We ran optB86b-vdW on ordered CaAuGa1.5Al0.5 (space group #8) and found that its D(E) averaged from about 0.2 eV below to about 0.2 eV above EF is 0.309 states/eV per atom.
When AuInSb (space group #216) is calculated with DFT-HSE06, the D(E) averaged from about 0.2 eV below to about 0.2 eV above EF is 0.479 states/eV per atom and the average Fermi velocity is 9.240 10⁵ m/s.
We ran DFT-r2SCAN on BaIrPb (space group P4/nmm) and found that its D(E) averaged from about 0.2 eV below to about 0.2 eV above EF is 0.700 states/eV per atom.
We ran DFT (LDA) on O6V2W (space group #5) (magnetic ordering: ferromagnetic) and found that its D(E) averaged from about 0.2 eV below to about 0.2 eV above EF is 0.660 states/eV per atom, its DOS spin polarization near EF is 19.46 % and its largest single-site spin moment (m_max) is 1.410 μ_B. When O6V2W (P42/mnm) is measured, the ordered moment is 0.9 μB (for V, neutron powder diffraction).
We ran DFT-PBEsol on NiS6Ti3 (space group #148) (+0.8% (0001) biaxial strain) and found that its D(E) averaged from about 0.2 eV below to about 0.2 eV above EF is 0.364 states/eV per atom, its strain energy per atom is 1.051 meV/atom and its avg. in-plane stress (+ = tension) is 1.508 GPa.
We ran PBEsol+D3(BJ) on Ag2Ba (space group #191) and found that its D(E) averaged from about 0.2 eV below to about 0.2 eV above EF is 0.393 states/eV per atom and its average Fermi velocity is 5.816 10⁵ m/s.
We ran DFT-r2SCAN on AsB3N2 (space group #156) and found that its D(E) averaged from about 0.2 eV below to about 0.2 eV above EF is 0.074 states/eV per atom.
When MoRu5TaW (space group #8) is calculated with TM, the D(E) averaged from about 0.2 eV below to about 0.2 eV above EF is 0.894 states/eV per atom.
We ran DFT-PBEsol on BiCa4N2SbZn2 (space group #123) (under +3% shear between [001] and [110]) and found that its D(E) averaged from about 0.2 eV below to about 0.2 eV above EF is 0.100 states/eV per atom, its strain energy per atom is 3.331 meV/atom and its shear stress σs is 1.786 GPa.
We ran HISS on blue gold (AuIn2) (under +5.4% shear between [001] and [110]) (remark: doubtful: the k-mesh, or the interpolation on it, may be too coarse) and found that its D(E) averaged from about 0.2 eV below to about 0.2 eV above EF is 0.288 states/eV per atom and its average Fermi velocity is 13.57 10⁵ m/s.
We ran rMS-RPBEl on Cu2LiSc4Zn (space group #166) and found that its D(E) averaged from about 0.2 eV below to about 0.2 eV above EF is 0.833 states/eV per atom.
When Bi3KZn4 (space group #123) is calculated with DFT-r2SCAN, the D(E) averaged from about 0.2 eV below to about 0.2 eV above EF is 0.128 states/eV per atom.
When AlCTiW (space group #164) is calculated with rSCAN, the D(E) averaged from about 0.2 eV below to about 0.2 eV above EF is 0.316 states/eV per atom.
When NbMnPd6 (space group P4/mmm) (at 10 GPa) is calculated with DFT-r2SCAN, the D(E) averaged from about 0.2 eV below to about 0.2 eV above EF is 0.297 states/eV per atom, the DOS spin polarization near EF is 19.44 %, the GH is 99.75 GPa, the Hill-averaged Young's modulus is 262.2 GPa, the elastic modulus C11 is 326.4 GPa and the elastic modulus C12 is 191.8 GPa.
We ran DFT-PBEsol on Ag3Co4Ru (space group #47) (in the RuCo4Ni3 lattice) and found that its D(E) averaged from about 0.2 eV below to about 0.2 eV above EF is 1.235 states/eV per atom, its DOS spin polarization near EF is -25.34 % and its largest single-site spin moment (m_max) is 1.321 μ_B.
When Al4Pd2Sc3 (space group #174) is calculated with AM05, the D(E) averaged from about 0.2 eV below to about 0.2 eV above EF is 0.379 states/eV per atom.
We ran DFT-PBEsol on Au3Mg4 (space group #139) and found that its D(E) averaged from about 0.2 eV below to about 0.2 eV above EF is 0.312 states/eV per atom.
We ran DFT-PBEsol on Ru3Si2Y (space group #191) (-2% (10-10) biaxial strain) (remark: doubtful) and found that its D(E) averaged from about 0.2 eV below to about 0.2 eV above EF is 0.854 states/eV per atom.
When Ti2VRuN4 (space group P-6m2) (on the lattice of Ti2ZrRuN4) is calculated with HSE03, the D(E) averaged from about 0.2 eV below to about 0.2 eV above EF is 0.480 states/eV per atom.
When Sc2Cu2Al2InSn (space group Cmmm) (+2.25% biaxial strain in the (100) plane) is calculated with r2SCAN+SOC, the D(E) averaged from about 0.2 eV below to about 0.2 eV above EF is 0.416 states/eV per atom.
We ran optB86b-vdW on Zr3Pt (space group Cmcm) and found that its D(E) averaged from about 0.2 eV below to about 0.2 eV above EF is 0.983 states/eV per atom.
When fluorite-type PtSn2 is calculated with GW (G0W0 from PBE), the D(E) averaged from about 0.2 eV below to about 0.2 eV above EF is 0.338 states/eV per atom and the average Fermi velocity is 8.592 10⁵ m/s.
When NiZn2Cu4 (space group R3m) is calculated with DFT-HSE06, the D(E) averaged from about 0.2 eV below to about 0.2 eV above EF is 0.289 states/eV per atom.
When Nb3Fe (space group P4/mmm) is calculated with AM05+SOC, the D(E) averaged from about 0.2 eV below to about 0.2 eV above EF is 0.809 states/eV per atom, the largest single-site spin moment (m_max) is 0.793 μ_B and the largest orbital moment magnitude on any atom is 0.032 μ_B.